Computed values

At the DFT-PBEsol level, tetragonal CeFS in P4/nmm shows a reflectance at 589 nm of 22.46 %, a RI at 589 nm of 2.771, an absorption index k at 589 nm of 0.273, a RI at 193 nm of 2.924 and an absorption index k at 193 nm of 1.654. In experiments on it, the refractive index is 2.03 (tetragonal, PbFCl type, least principal value, immersion). According to DFT (r2SCAN), orthorhombic Ru₂Ta₃W₃ in Immm has a theoretical density of 16.75 g/cm³, an average nearest-neighbor distance of 2.682 Å, a lattice constant a of 3.197 Å, a length of lattice vector b of 4.533 Å, a lattice parameter c of 17.73 Å and an average distance from the Ru site to its 8 nearest neighbors of 2.723 Å. According to hybrid DFT (HSE06), orthorhombic Al₄CO₄ in Cmc2₁ has a lattice constant a of 5.734 Å, a length of lattice vector b of 8.552 Å, a lattice parameter c of 9.095 Å, a theoretical density of 2.740 g/cm³, an average nearest-neighbor distance of 1.799 Å and a shortest C–X distance (X in the first shell) of 1.898 Å. As measured, it has a = 5.76, b = 8.537, c = 9.121 Å (diffraction, on the paper's own axes). According to AM05, tetragonal CsH₂Rb in P4/mmm (biaxially strained by +2.4% in the (110) plane, cell otherwise fixed) has an energy difference ΔE with respect to the unstrained lattice of 2.560 meV per atom and an avg. in-plane stress (+ = tension) of 0.633 GPa. At the MACE-MPA-0+D3(BJ) (machine-learned potential) level, monoclinic BiCu₂Te₄Y in P2/m shows a B0 of 44 GPa. According to AK13, monoclinic Cr₂GaNaO₈ in C2/m has a conduction-band effective mass of 2.85 m₀. According to vdW-DF2, monoclinic LiNaRu₂S₆ in C2 has a calculated minimum direct band gap of 0.414 eV. According to DFT-PBEsol, tetragonal Ag₄Cu₅ in I4/m has a heat of formation of 0.1 eV atom⁻¹. According to DFT-PBEsol, trigonal Co₆N in P3̄1m (ISPIN = 1) has a volume per atom of 10 Å3/atom. According to PBEsol+SOC, cubic FeIr₃ in Pm3̄m (+1.5% strain applied along the [110] axis) has a magnetization M of 0.0 Bohr magnetons per atom. At the DFT (r2SCAN) level, tetragonal As₄Mg₂SiSn in I4̄ (ε_biax = +1% in the (100) plane) shows an onset energy of strong light absorption (abs. coeff. 10/μm) of 2.143 eV, a reflectance at 589 nm of 36.84 %, a RI at 589 nm of 4.049, an absorption index k at 589 nm of 0.387, a RI at 193 nm of 1.505 and an absorption index k at 193 nm of 2.332. At the DFT-PBEsol level, hexagonal CTaTi₂ in P6₃/mmc (under an applied pressure of 5 GPa) shows a volume per atom of 14 Å3/atom. According to DD-r²SCANH, MgSnC2N4 in R-3m has a calculated bandgap of 3.1 eV. At the PET-OMAD-S (machine-learned potential) level, monoclinic NbPd₂Si₄Zr in Pm (remark: without LO-TO splitting) shows an ω_max(Γ) of 423 cm⁻¹. According to hybrid DFT (HSE06), orthorhombic AgSbTl₂ in Amm2 has a near-Fermi-level density of states (DOS, window half-width ≈ 0.2 eV) of 0.247 states/eV per atom and a mean carrier speed at the Fermi energy of 8.930 10⁵ m/s. According to DFT (r2SCAN), tetragonal Pb₄SSe₄Zn in I4/m has a harmonic average of the effective mass of holes over crystal directions of 0.268 m₀. According to SOGGA11, tetragonal Ce₂Pt₄Sn₃Zn in P4̄m2 (ε_biax = -0.75% in the (110) plane) has a magnetization M of 0.1 Bohr magnetons per atom. According to HSE12s, cubic Cl₃HgK in Pm3̄m has a lowest optical-branch frequency at the BZ center (negative for an imaginary mode) of -45.37 cm⁻¹. At the DFT-PBEsol level, trigonal BaMnO₆Os in P312 (ε_biax = -1.5% in the (0001) plane) (remark: doubtful) shows an energy difference ΔE with respect to the unstrained lattice of 5.500 meV per atom and an avg. in-plane stress (+ = tension) of -3.985 GPa. According to MACE-MPA-0 (machine-learned potential), monoclinic Hg₃MgSr₂ in Cm has an arithmetic mean of the Voigt and Reuss shear moduli of 12.25 GPa, an E_VRH of 31.66 GPa, a ν (Hill average) of 0.293, a longitudinal acoustic velocity (polycrystalline average) of 2.365 km/s, a polycrystalline transverse sound velocity of 1.280 km/s and a Debye temperature ΘD from the average sound velocity of 137.4 K. At the optPBE-vdW level, tetragonal Co₂NiPd₂ in I4mm shows a near-Fermi-level density of states (DOS, window half-width ≈ 0.2 eV) of 1.104 states/eV per atom, a degree of spin polarisation around EF of -63.13 % and a largest single-site spin moment (m_max) of 1.753 μB. According to PET-OMAD-S (machine-learned potential), orthorhombic Al₃Cu₁₂Ti in Fmm2 (+0.5% strain applied along the [100] axis) has a volume per atom of 12 Å3/atom. At the PET-OMat-S (machine-learned potential) level, monoclinic Nb₂O₈TiW in Cm shows a B0 of 150 GPa. According to OFR2, gamma-Ge₄O₉Pb (+2.4% strain applied along the [100] axis) (remark: doubtful) has a conduction-band effective mass of 1.41 m₀.